Simulation summary

According to r²SCAN+rVV10, Ti2OsAu2 (space group I4/mmm) has a formation energy of -0.5 eV per atom.
According to r²SCAN+rVV10, thallium zinc chloride (TlZnCl3) (space group No. 19) has a net magnetic moment μ of 0.0 Bohr magnetons per atom.
At the PBEsol level, lanthanum ruthenium germanide (LaRuGe) (space group No. 129) shows a V/N of 21 A^3/atom.
According to our DFT code (PBE), Rh3Au on Pt(111) at 200 °C has a d-band centre position Ed of -1.66 eV, a lowest swap energy with the first subsurface layer of -0.43 eV, a stretching frequency ν(C–O) for top-site CO of 2030 cm^-1, a T_desorption of 601 K and a θ(CO) of 0.74 ML.
At the PBEsol level, GaInAs2 at −0.7% strain shows a ΔE vs. binaries of 20.0 meV atom⁻¹.
At the VASP (PBE, half hole) level, the HO–Si(O)–Si(O)(O)–NH2 dimer with CH2 inserted into the dimer bond (+0.5% applied strain) shows an O 1s core-level shift of -0.35 eV and a right-atom Si 2p BE shift of 2.79 eV.
At the HSE (33% exact exchange) defect energies in mass action level, sodium-doped SnSe with a dopant concentration of 10^19.45 cm⁻³, grown at 475 °C and anion share 1 shows a log10 of the hole concentration in cm⁻³ of 19.46, a log10 of the compensating charge concentration in cm⁻³ of 15.31 and a dopant supersaturation of -0.0244 eV.
According to r²SCAN+rVV10, the Pb2TeO5 (110) surface (space group No. 15) has a specific surface energy of 0.6 J/m2.
According to our DFT code (PBEsol), Si: the Si(001) surface with 2 P and 2 H added, structure 4b534b has an energy difference ΔE with respect to the starting configuration of 0.46 eV.
According to r2SCAN, double perovskite Sr2AlTaO6 (space group No. 225) has a formation energy of -3.4 eV per atom.
According to r2SCAN, tetragonal YOF has a formation energy of -4.2 eV per atom. Measurements on YOF (R-3m) find a formation enthalpy of -1235 kJ/mol (powder, 298 K, oxide melt drop solution calorimetry).
At the r²SCAN+D4 level, BiTeI (space group P3m1) shows a V/N of 39 A^3/atom.
At the PBEsol level, 0.7 µm of Ga3InAs4, doped to 1e15 cm⁻³ shows a ΔE vs. binaries of 17.3 meV atom⁻¹.
At the PBEsol with the dimer method level, Ge knocked out of SiC at −2% strain shows a return barrier of 0.726 eV.
At the r2SCAN level, nickel cadmium boride (Ni4CdB4) (space group No. 59) shows a formation energy of -0.2 eV per atom.
According to r2SCAN, hP12-WB2 (space group P63/mmc) has a V/N of 9 A^3/atom. As measured, it has a volume of 8.91 Å³/atom (diffraction).
At the VASP (RPBE) level, Cu/Ir/Pd(111) (ε = −0.2%, T = 190 °C) shows a lowest swap energy with the first subsurface layer of 0.10 eV, an Ead of CO of -0.745 eV, a frequency of the M–CO stretching mode for atop-bound CO of 408 cm^-1 and a stretching frequency ν(C–O) for top-site CO of 2045 cm^-1.
At the PBE level, the (103) face of cerium rhodium silicide (CeRh2Si2) (space group No. 139) shows a specific surface energy of 1.5 J/m2.
At the PET-MAD (on structures that it relaxed, not DFT) level, the (11-21) face of molybdenum nickel phosphide (MoNiP) (space group No. 189) shows a dissociative adsorption barrier of gas-phase CO (MLIP, on MLIP-relaxed structures) of 0.00 eV and an energy barrier for CO(ads) dissociation from a machine learning force field (MLFF), with structures optimised by the same model of 1.96 eV.
According to PET-MAD corrected by r²SCAN, by classical dynamics, potassium copper scandium sulfide (KCuSc2S4) (space group No. 160) (element: Cu, temperature: 600, vacancies: 0) has a Cu diffusion activation energy Ea (pristine crystal, MD with a DFT-corrected MLIP) of 0.35 eV.
At the HSE06 level, Tl(BF4)F2 (space group No. 14) shows a theoretical band-gap energy of 3.9 eV.
At the HSE06, with the vacuum from r²SCAN+rVV10 level, the B2 TlCl (110) surface shows a HSE06 ionization potential of 5.88 eV and an electron affinity (EA) from the HSE06 hybrid functional of 3.15 eV.
According to HSE06, cesium potassium sulfide (CsKS3) (space group No. 36) has a theoretical band-gap energy of 2.5 eV.
At the DFT code (PBE) level, the Pt/Ir(111) surface (T = 170 °C, p = 1000 Pa) (remark: counted from water less hydrogen) shows an energy of oxygen in the adsorbed state of 1.79 eV.